With LAK, we obtain for ordered AlAs0.25P0.75 (P-43m) a calculated band gap of 2.06 eV. With PW91, we obtain for a thin film exposing the (0001) face of Ag (about 14 Å thick, with iron in place of the outermost silver) (remark: doubtful) a magnetic moment of 1.03 μB/atom. Calculations on the (001) surface of Co2Rh (Immm) (7.7 Å thick) with DFT-PBEsol yield a largest spin moment on one atom of 1.910 μB. Calculations on the (100) surface of Cu3SbSe4 (I-42m) (5.6 Å film) with DFT-PBEsol yield a work function of 5.16 eV. With DFT-PBEsol, we obtain for the (100) surface of Bi2Se3 (Pnma) (17.5 Å thick) a mean distance to the nearest neighbour of 2.781 Å, a distance between the film's outermost nuclei of 17.14 Å and a shortest distance between two atoms of 2.680 Å. With EAM (force field), we obtain for Mo3Fe (Fm-3m) a transverse speed of sound in a polycrystal of 3.284 km/s and an elastic Debye temperature of 445.1 K. With DFT-PBE, we obtain for the (0001) surface of BiRb3 (P6_3/mmc) (11.6 Å thick) a mean distance to the nearest neighbour of 3.837 Å, a distance between the film's outermost nuclei of 9.667 Å and a shortest distance between two atoms of 3.775 Å. Calculations on a sheet of Hf2SnSO5 with RPBE (remark: doubtful) yield an electron affinity of 4.09 eV. Calculations on the point defect Ru_Fe in cubic Laves phase Fe2Lu (sublattice concentration 1/16) with DFT-PBE yield a density of states within about 0.4 eV of the Fermi level of 0.927 states/eV per atom, a spin polarisation near the Fermi level of -10.56 %, a net spin moment of the cell of 24.05 μB and a largest spin moment on one atom of 1.908 μB. With DFT-PBEsol, we obtain for the (11-20) surface of MoNbN2 (P-6m2) (7.3 Å thick) a surface energy of 2.01 J/m2. Experiment gives AlYO3 (Pnma) a density of 5.37 g/cm³ (298 K, Ce-activated). With DFT-PBE, we obtain for AlYO3 (R-3c) a lattice constant a of 5.311 Å, a lattice constant c of 12.77 Å, a density of 5.236 g/cm³, a mean distance to the nearest neighbour of 1.978 Å and a shortest distance between two atoms of 1.911 Å. Calculations on ordered Hf0.5Zr0.5Br4 (P2) with PET-OMAD-S+D3(BJ) (machine-learned potential) yield a volume of 29.4 Å³/atom. With MACE-MPA-0 (machine-learned potential), we obtain for the (110) surface of LiMgPdSn-type CoFeRuSi (6.0 Å thick) a surface energy of 2.03 J/m2. Calculations on a thin film exposing the (001) face of SrTe (about 13 Å thick, with tin in place of the outermost strontium) with DFT-r2SCAN yield an ionization potential of 4.95 eV. With DFT-PBE, we obtain for the (100) surface of InAlO3 (C2/m) (12.8 Å film) a surface energy of 0.38 J/m2. Experiment gives In2ZnSe4 (I-4) a volume of 26.60 Å³/atom (diffraction). With PET-MAD-S 1.6+D3(BJ) (machine-learned potential), we obtain for defect stannite In2ZnSe4 a volume of 26.9 Å³/atom. Calculations on the (100) surface of Ni2MgP (Pnma) (12.8 Å thick) with DFT-PBEsol yield a mean distance to the nearest neighbour of 2.305 Å, a distance between the film's outermost nuclei of 12.15 Å and a shortest distance between two atoms of 2.179 Å. With PBE+D3(BJ), we obtain for a two-dimensional crystal of Sb3GaSe4Te2 (Cm) (thickness 1 layer) (remark: doubtful) an electron affinity of 4.27 eV. Calculations on the (010) surface of Pt3S2Se4 (C2/m) (22.2 Å thick) with DFT-PBE (remark: doubtful: it includes the strain energy of another functional's geometry) yield a surface energy of 1.01 J/m2. With PBE+D3(BJ), we obtain for Nb substituting for Zr in HfZr2Se6 (P-3m1) (25% Nb) a lattice constant a of 3.688 Å, a lattice constant c of 18.11 Å, a mean distance from the doped site to its 6 nearest neighbours of 2.643 Å and a change in volume per atom of -2.524 %. With DFT-PBE, we obtain for the (010) surface of Ni2GeSi (Pmc21) (5.7 Å film) a surface energy of 1.86 J/m2. With PET-MAD-S 1.6 (machine-learned potential), we obtain for ordered MgAl0.5In0.5 (P2/m) a bulk modulus of 51 GPa. With MACE-MPA-0 (machine-learned potential), we obtain for Co2LiNaCs4F12 (R3m) a highest zone-centre vibration of the computed cell of 493.4 cm⁻¹. With DFT-PBE, we obtain for a two-dimensional crystal of Ga2NiS4 a largest spin moment on one atom of 1.293 μB.